Calculated properties

Within DFT (r2SCAN), C2 Hf2 Ti1 W3 in P3m1 (under biaxial strain of +0.75% in the (0001) plane) is found to have a calculated band gap of 0.00 eV.
Within rev-vdW-DF2, Hf4 S2 Se5 Te1 in P3m1 is found to have a formation energy of -1.37 eV per atom.
Within r2SCAN+rVV10, ZrS2 in P63mc is found to have a density of 3.721 g/cm³, a mean distance to the nearest neighbour of 2.566 Å, a lattice constant a of 3.677 Å, a lattice constant c of 11.84 Å and a mean distance from the Zr site to its 6 nearest neighbours of 2.566 Å. When ZrS2 (hexagonal, P-3m1) is measured, the density is 3.87 g/cm³.
Within PET-OMat-S (machine-learned potential), S4 Te3 Y4 in C2/m is found to have a volume of 28.0 Å³ per atom.
Within DFT (r2SCAN), K2PdHg2Cl8 in C2/m (+3% biaxial strain in the (100) plane) (remark: doubtful) is found to have a hole mass (harmonic mean over directions) of 4.739 m_e.
Mn3 Pt1 in Pm-3n was studied in SevenNet-0 (machine-learned potential) (remark: not the ground state), where its volume equals 14.4 Å³ per atom. Experiment gives Mn3 Pt1 (Pm-3m) a volume of 14.08 Å³/atom (diffraction).
Fe1 Ni3 Pd1 Pt3 in P4mm was studied in DFT-PBEsol, where its formation energy equals -0.07 eV per atom.
Within DD-r2SCANH, C1 I1 P1 in Pmmn is found to have a calculated smallest direct gap of 5.197 eV.
O3 Pb1 Ru1 in P21/m (external pressure of 6 GPa) was studied in PBEsol+DMFT, where its calculated band gap equals 0.39 eV.
Hf1 S2 Te2 W1 in P-3m1 (under biaxial strain of -1% in the (0001) plane) was studied in rev-vdW-DF2, where its density of states within about 0.4 eV of the Fermi level equals 0.428 states/eV per atom and its mean in-plane stress, positive in tension equals -1.584 GPa.
Cs3RbS2 in P-4m2 was studied in r2SCAN+rVV10, where its hole mass (harmonic mean over directions) equals 2.096 m_e.
BaMgAu in P4/nmm was studied in DFT-PBEsol, where its elastic constant C33 equals 20.70 GPa, its elastic constant C44 equals 14.41 GPa, its Poisson's ratio (Hill average) equals 0.314, its longitudinal speed of sound in a polycrystal equals 2.388 km/s, its transverse speed of sound in a polycrystal equals 1.243 km/s and its elastic Debye temperature equals 135.2 K.
Nb1 Se2 Te4 W2 in P3m1 was studied in DFT (r2SCAN) (remark: doubtful: it includes the strain energy of another functional's geometry), where its formation energy equals -0.38 eV per atom.
Ga5 Ni2 Sr1 in Immm was studied in DFT (r2SCAN) (remark: without LO-TO splitting), where its highest zone-center phonon frequency equals 317 cm⁻¹.
TiCo2NiSi4 in Pm was studied in DFT (r2SCAN), where its formation energy equals -0.31 eV per atom.
O6 Pb1 Ru1 Ti2 in Fm-3m (external pressure of 8 GPa) was studied in PBEsol+DMFT, where its calculated band gap equals 0.89 eV.
C3 Hf3 Mo2 N2 in I4/mmm was studied in DFT-PBEsol, where its density equals 11.81 g/cm³, its mean distance to the nearest neighbour equals 2.166 Å, its lattice constant a equals 3.143 Å, its lattice constant c equals 22.53 Å and its mean distance from the Mo site to its 6 nearest neighbours equals 2.218 Å.
MnCo in Pm-3m (+4.5% uniaxial strain along [001]) was studied in PBEsol+SOC, where its net magnetic moment equals 2.00 μB per atom.
Within rev-vdW-DF2, Cd5 Hg1 S5 Te1 in P3m1 (remark: doubtful: it includes the strain energy of another functional's geometry) is found to have a formation energy of -0.53 eV per atom.
As1 Cd1 I1 in P21/m (under biaxial strain of +3% in the (001) plane) was studied in HSE06+D3(BJ), where its density of states within about 0.2 eV of the Fermi level equals 0.137 states/eV per atom.
As1 Mg2 Ni3 in R-3m was studied in vdW-DF2, where its formation energy equals -0.30 eV per atom.
Pt2 Si6 Ti1 in P-3m1 was studied in vdW-DF-C09 (remark: doubtful: it includes the strain energy of another functional's geometry), where its formation energy equals -0.33 eV per atom.
Within N12, Mg1 Pb3 Se3 Te1 in Pmm2 is found to have an onset of strong absorption (10 per μm) of 1.446 eV, a reflectance at 589 nm of 54.73 %, a refractive index at 589 nm of 5.872, an extinction coefficient at 589 nm of 2.159, a refractive index at 193 nm of 1.335 and an extinction coefficient at 193 nm of 1.644.
Within hybrid DFT (HSE06), Ge2 Hf3 in P4/mbm (under biaxial strain of -1.2% in the (001) plane) is found to have a volume of 18.6 Å³ per atom.